Computed values

1. tetragonal ZrCu₅P in P4/mmm: r2SCAN meta-GGA D(E) averaged from about 0.2 eV below to about 0.2 eV above E_F 0.638 states/eV per atom
2. monoclinic Ge₅Si₃ in Cm, +1% biaxial strain in the (010) plane: Tersoff (force field) wavenumber of the lowest-lying optical phonon at the Brillouin zone centre (negative if imaginary) 120.4 1/cm
3. In3GaAs3Sb in R3m: HSE06 hybrid DFT calculated energy gap 0.31 eV
4. tetragonal BCl in P4₂/nmc: DFT-LDA cell volume per atom 19.3 A^3/atom; vs lab value: volume 22.29 Å³/atom (diffraction)